DFT results

We ran DFT (PBEsol) on K4H4TeS3 in P1 and found that its unit-cell parameter a is 5.339 Å, its unit-cell edge length b is 7.394 Å, its lattice parameter c is 7.558 Å, its crystal density is 2.376 g cm⁻³ and its mean nearest-neighbour distance is 1.929 Å. We ran r2SCAN meta-GGA on Ni2CuAl in I4/mmm ((001) plane strained biaxially by -1%) and found that its unit-cell parameter a is 3.696 Å, its lattice parameter c is 6.554 Å, its crystal density is 7.711 g cm⁻³, its mean nearest-neighbour distance is 2.470 Å, its minimum first-shell distance around Al is 2.470 Å and its maximum first-shell Al–neighbour separation r_max is 2.614 Å. We ran r2SCAN meta-GGA on bismuth oxyselenide (Bi2O2Se) in I4/mmm and found that its unit-cell parameter a is 3.893 Å, its lattice parameter c is 12.28 Å, its crystal density is 9.437 g cm⁻³, its mean nearest-neighbour distance is 2.513 Å, its minimum first-shell distance around O is 2.318 Å and its maximum first-shell O–neighbour separation r_max is 2.318 Å. When it is measured, a = 3.89 Å (body-centred tetragonal layered, X-ray diffraction). We ran r2SCAN meta-GGA on BaMg3La2 in P4/mmm and found that its unit-cell parameter a is 4.073 Å, its lattice parameter c is 12.52 Å, its crystal density is 3.902 g cm⁻³, its mean nearest-neighbour distance is 3.508 Å and its Ba–neighbour distance averaged over the 14 closest atoms is 3.946 Å. We ran r2SCAN meta-GGA on rhombohedral perovskite BiAlO3 and found that its unit-cell parameter a is 5.369 Å, its lattice parameter c is 13.32 Å, its crystal density is 8.504 g cm⁻³ and its mean nearest-neighbour distance is 1.961 Å. In the lab, BiAlO3 (R3c) shows a = 5.375, c = 13.393 Å (trigonal) and a density of 8.201 g/cm³ (perovskite, from unit-cell volume). We ran r2SCAN meta-GGA on Mg4IrPtAl2 in P-6m2 and found that its unit-cell parameter a is 4.325 Å, its lattice parameter c is 8.686 Å, its crystal density is 6.356 g cm⁻³ and its mean nearest-neighbour distance is 2.676 Å. When Ta2CoRu5 in I4/mmm is calculated with r2SCAN meta-GGA, the unit-cell parameter a is 5.428 Å, the lattice parameter c is 7.656 Å, the crystal density is 13.63 g cm⁻³, the mean nearest-neighbour distance is 2.710 Å and the Ta–neighbour distance averaged over the 12 closest atoms is 2.712 Å. When InAlP2 in P3m1 (-1.5% biaxial strain in the (0001) plane) is calculated with r2SCAN meta-GGA, the unit-cell parameter a is 3.948 Å, the lattice parameter c is 6.658 Å, the crystal density is 3.765 g cm⁻³, the mean nearest-neighbour distance is 2.402 Å, the minimum first-shell distance around P is 2.360 Å and the maximum first-shell P–neighbour separation r_max is 2.552 Å. We ran r2SCAN meta-GGA on IrPdGe in P-62m and found that its unit-cell parameter a is 6.412 Å, its lattice parameter c is 3.807 Å, its crystal density is 13.65 g cm⁻³ and its mean nearest-neighbour distance is 2.484 Å. We ran r2SCAN meta-GGA on Na2CaGeCl6 in R3 (pressure: 2 GPa) and found that its unit-cell parameter a is 6.789 Å, its lattice parameter c is 18.19 Å, its crystal density is 2.548 g cm⁻³, its mean nearest-neighbour distance is 2.655 Å, its minimum first-shell distance around Ge is 2.632 Å and its maximum first-shell Ge–neighbour separation r_max is 2.674 Å. When InGaAlN3 in P3m1 (-1% biaxial strain in the (11-20) plane) is calculated with r2SCAN meta-GGA, the unit-cell parameter a is 3.244 Å, the lattice parameter c is 8.001 Å, the crystal density is 5.725 g cm⁻³, the mean nearest-neighbour distance is 1.929 Å, the minimum first-shell distance around In is 2.077 Å and the maximum first-shell In–neighbour separation r_max is 2.170 Å. When wurtzite BeS in P63mc (at 16 GPa) is calculated with r2SCAN meta-GGA, the unit-cell parameter a is 3.287 Å, the lattice parameter c is 5.436 Å, the crystal density is 2.682 g cm⁻³, the mean nearest-neighbour distance is 2.020 Å, the minimum first-shell distance around S is 2.020 Å and the maximum first-shell S–neighbour separation r_max is 2.027 Å. Experimentally, BeS (cubic, F-43m) at ambient pressure has a density of 2.36 g/cm³ (298 K).